SnSiO4 (space group Pmmm, No. 47) | DFT-HSE06 | theoretical smallest direct gap 3.835 eV
K2AuI (space group Fm-3m) | DFT-r2SCAN | lowest optical phonon frequency at Γ (imaginary shown as negative) 47.47 cm^-1
GaInAsSb (space group P3m1, No. 156), (11-20) biaxial strain, ε = +1.5% | DFT-r2SCAN | volume per atom 29 Å^3/atom
AuPd (space group P-6m2, No. 187) | DFT-r2SCAN | electron-phonon resistivity at 300 K 6 micro-ohm cm; vs experiment: AuPd (alloy, Fm-3m): resistivity = 23.53 μΩ cm (293 K, recommended value from a critical evaluation of measurements)
InGa2AlO6 (space group R-3), at 10 GPa | DFT-PBEsol | volume per atom 10 Å^3/atom
Ta8MnMo (space group P-1, No. 2), at 2.5 GPa | rev-vdW-DF2 | theoretical band gap 0.0 eV
L21 FeCo2Ge, [111] axis strained uniaxially by -0.8% | PBEsol+DMFT | maximum dynamically screened moment of a d shell in the paramagnetic state 2.568 μB | largest instantaneous d-electron local moment 2.757 μB
HfZr3C4 (space group Pm-3m, No. 221) | PET-OMAD-S (machine-learned potential) | volume per atom 13 Å^3/atom
Al3NP2 (space group Imm2, No. 44) | HLE17 | electron band mass 0.46 m0
In2Ga2AsSbP2 (space group Pm, No. 6), at 2 GPa | HISS | volume per atom 24 Å^3/atom
V2Al3 (space group C2/m, No. 12) | MS-PBEl | electronic density of states near the Fermi level (within about 0.2 eV) 0.350 states/eV per atom
PbSn2ZnSe4 (space group Cm) | DFT-PBEsol (remark: doubtful) | average ε∞ 16.18 | n_avg (long-wavelength limit, mean over directions) 4.023
Sr3As2P (space group P-62m, No. 189) | DFT-PBEsol | bulk modulus 45 GPa
yttrium pentaphosphide (space group P2_1/m, No. 11), [010] axis strained uniaxially by +1.6% | DFT-r2SCAN (remark: without LO-TO splitting) | maximum zone-center phonon frequency (no LO-TO splitting) 501 cm^-1
TiV4W (space group F-43m, No. 216) | DFT-r2SCAN | electronic density of states near the Fermi level (within about 0.2 eV) 1.577 states/eV per atom
Nb2Mo2VCr3C4 (space group I4mm, No. 107) | AM05 | electronic density of states near the Fermi level (within about 0.4 eV) 0.643 states/eV per atom
Sc6O (space group P-31m, No. 162) | AM05 | electronic density of states near the Fermi level (within about 0.2 eV) 1.478 states/eV per atom
Al2Se2Te (space group Immm) | DFT-HSE06 | theoretical smallest direct gap 0.932 eV | Voigt–Reuss–Hill shear modulus 36.38 GPa | aggregate Young's modulus Y (VRH) 89.30 GPa | Poisson's ratio (Voigt–Reuss–Hill average) 0.227 | longitudinal wave speed cL in a polycrystal 4.664 km/s | transverse acoustic velocity vT in polycrystalline form 2.770 km/s
PdCu2Al (space group F-43m, No. 216) | DFT-r2SCAN | formation enthalpy -0.4 eV atom⁻¹
Y2InCu3O6 (space group C2/m, No. 12) | DFT (LDA) (remark: doubtful: it includes the strain energy of another functional's geometry) | ΔH_mix relative to YCuO2 (R-3m) and InCuO2 (R-3m) 25.48 meV per atom
Ga4NSb2As (space group I-42m, No. 121) | DFT-PBEsol | formation enthalpy -0.1 eV atom⁻¹
SrIr3B2 (space group P6/mmm, No. 191) | DFT-r2SCAN | volume per atom 14 Å^3/atom
NbW3CN3 (space group Pmm2, No. 25) | r²SCAN-L | formation enthalpy -0.5 eV atom⁻¹
2H-tungsten diselenide, -3% [0001] uniaxial strain, lateral dimensions fixed | GFN1-xTB (tight binding) | E(ε) − E(0) 5.011 meV per atom | uniaxial stress σ (positive in tension) -3.165 GPa
Sr4SiGeO8 (space group F222, No. 22), applied [100]–[001] shear of +0.75% | DFT-HSE06 | average nearest-neighbor distance 1.924 Å | minimum first-shell distance around O 1.648 Å | longest O bond length in the first coordination shell 1.758 Å
Mg2ZnO3 (space group I4/mmm), at 4 GPa | DFT-PBEsol (remark: without LO-TO splitting) | maximum zone-center phonon frequency (no LO-TO splitting) 570 cm^-1
t-zirconia | HSE06+BSE | n(589 nm) with excitonic effects 2.310; vs experiment: ZrO2 (tetragonal, P42/nmc): refractive index = 2.05 (film, visible region, approximate)
silicon-III, at 6 GPa | SG4 | volume per atom 17 Å^3/atom; vs experiment: Si (Ia-3) at ambient pressure: volume = 18.26 Å³/atom (diffraction)
ScZrSnC (space group P-6m2, No. 187) | optB88-vdW | formation enthalpy -0.8 eV atom⁻¹
In6AlAs6Sb (space group R3m, No. 160) | SCAN | theoretical band gap 0.0 eV
SrTe2O6 (space group R3) | rVV10 | Voigt–Reuss–Hill shear modulus 17.23 GPa | aggregate Young's modulus Y (VRH) 45.28 GPa | elastic stiffness constant C11 65.22 GPa | elastic stiffness constant C12 46.69 GPa | elastic stiffness constant C13 18.46 GPa | elastic stiffness constant C33 70.91 GPa
BaRh3B2 (space group P6/mmm, No. 191), (0001) biaxial strain, ε = -1% | SevenNet-0 (machine-learned potential) | E(ε) − E(0) 1.753 meV per atom | average in-plane stress (σxx + σyy)/2 (tensile > 0) -1.962 GPa